| Formula | Symmetry | System | Method | Remark | Result | experimental value |
|---|---|---|---|---|---|---|
| Co6TaTi | P4/mmm | - | RPBE | - | density of states within about 0.2 eV of the Fermi level 1.179 states/eV per atom | - |
| SnTaBa2O6 | P4/mmm | -1.2% biaxial strain in the (100) plane | PBEsol | - | energy relative to the unstrained cell 4.153 meV/atom; mean in-plane stress, positive in tension -3.303 GPa | - |
| Au2CuSn3 | C2/m | +0.5% biaxial strain in the (001) plane | PET-MAD-S 1.6 (machine-learned potential) | - | volume 21.6 Å³/atom | - |
| GeSi3O8 | Cmmm | -0.8% biaxial strain in the (001) plane | PET-OMAD-S (machine-learned potential) | - | energy relative to the unstrained cell 1.621 meV/atom; mean in-plane stress, positive in tension -3.957 GPa | - |
| B8 aluminum arsenide | - | - | LDA | - | bulk modulus 93 GPa | bulk modulus 73 GPa (NiAs type, high-pressure phase, extrapolated to zero pressure, EDXD) |
| Ta2SiGe | Pmm2 | +1% uniaxial strain along [010] | PET-OMAD-S (machine-learned potential) | without LO-TO splitting | top optical phonon 377 cm-1 | - |
| ordered Si0.125Ge0.875 | Pmm2 | +2.25% shear strain between [100] and [010] | r2SCAN | - | energy relative to the unstrained cell 1.431 meV/atom; shear stress 0.961 GPa | - |
| c-hafnium oxide | - | - | MS2 | - | energy of formation -3.47 eV/atom | HfO2 (phase not stated): formation enthalpy -271 kcal/mol (298 K) |
| Li3CrS4 | P-43m | - | LDA | - | volume 23.2 Å³/atom | - |
| BeCd3S2Se2 | P3m1 | - | RPBE | - | volume 25.3 Å³/atom | - |
| TiVCN | R3m | -1.2% uniaxial strain along [0001] | GFN1-xTB (tight binding) | - | energy relative to the unstrained cell 1.120 meV/atom; uniaxial stress, positive in tension -3.179 GPa | - |
| ordered Mg0.5Zn0.5O | C2/m | +3% uniaxial strain along [010] | r²SCAN+D3(BJ)-ATM | - | volume 9.6 Å³/atom | - |
| CsTe2O6 | R-3m | - | MACE-MPA-0 (machine-learned potential) | doubtful | volume 16.4 Å³/atom | volume 15.55 Å³/atom (298 K, diffraction) |
| CuAgTi2 | P4mm | +3.38% shear strain between [001] and [100] | PBEsol | - | mean distance to the nearest neighbour 2.630 Å; shortest distance from Ag to its first shell of neighbours 2.639 Å; longest distance from Ag to its first shell of neighbours 3.241 Å | - |
| MoSeTe | P6_3mc | -0.5% biaxial strain in the (0001) plane | PBE+D3(BJ) | - | strain normal to the (0001) plane 0.214 % | - |
| V2CO | P-6m2 | - | PBE | - | energy of formation -1.08 eV/atom | - |